DFT results

Cs2TeICl5 (space group No. 107) by r2SCAN meta-GGA => volume 35.6 Å³ per atom
Ta3NaRb2O9 (space group No. 164) by mBJ => theoretical smallest direct gap 3.651 eV
TaBiSnBaO6 (space group No. 8) by SevenNet-0 (machine-learned potential) => shear modulus (Hill average) 20.55 GPa, Young's modulus (Hill average) 56.00 GPa, Poisson's ratio (Hill average) 0.363, longitudinal speed of sound in a polycrystal 3.570 km/s, transverse speed of sound in a polycrystal 1.657 km/s, elastic Debye temperature 218.4 K
silver selenide (Ag2Se) (space group No. 164) by HSE06 hybrid DFT => volume 21.0 Å³ per atom [measured: Ag2Se (P212121): volume 19.86 Å³/atom (290 K, diffraction)]
AlNaFr2F6 (space group No. 225) by LDA+SOC => shear modulus (Hill average) 15.85 GPa, Young's modulus (Hill average) 43.05 GPa, elastic constant C11 59.21 GPa, elastic constant C12 46.08 GPa, elastic constant C44 28.21 GPa
ZnGaAlSeS2Te (space group P1) by PET-OMat-S+D3(BJ) (machine-learned potential) => shear modulus (Hill average) 26.80 GPa, Young's modulus (Hill average) 66.93 GPa, Poisson's ratio (Hill average) 0.249, longitudinal speed of sound in a polycrystal 4.297 km/s, transverse speed of sound in a polycrystal 2.485 km/s, elastic Debye temperature 286.1 K
In2SiSTe2 (space group No. 156) by SOGGA11 (remark: doubtful: it relaxed to a cell whose proportions differ from the given one's by over 8%) => energy of formation -0.21 eV per atom
Zn2CaSrTe2O10 (space group No. 5) by M06-SX => theoretical band gap 4.28 eV
In2Al2PAs3 (space group Cm) by SCAN+rVV10 => energy of formation -0.45 eV per atom
CdPtSc (space group No. 107) by HSE06 hybrid DFT => density of states within about 0.2 eV of the Fermi level 0.212 states/eV per atom, mean Fermi velocity 7.833 10⁵ m/s
Sn4SrSe2S3 (space group No. 44) by HSE06 hybrid DFT (remark: doubtful: it includes the strain energy of another functional's geometry) => energy of mixing from SrSn4Se5 and SrSn4S5 in the Immm structure 4.554 meV/atom
CdGe2As2 (space group No. 166) by BEEF-vdW => volume 22.7 Å³ per atom
Hg3PClI2 (space group Pm) by r2SCAN meta-GGA => energy of formation -0.41 eV per atom
B3NP2 (space group Imm2) by DFT (PBEsol) (remark: without LO-TO splitting) => top optical phonon 972 cm⁻¹
Sn2WNb3 (space group No. 38) by r2SCAN meta-GGA => lowest optical phonon at the zone centre (negative if imaginary) 100.2 cm⁻¹
CaPtGeSi2 (space group I4mm) by DFT (PBEsol) => density of states within about 0.2 eV of the Fermi level 0.275 states/eV per atom, shear modulus (Hill average) 40.64 GPa, Young's modulus (Hill average) 108.0 GPa, elastic constant C11 150.9 GPa, elastic constant C12 68.75 GPa, elastic constant C13 83.89 GPa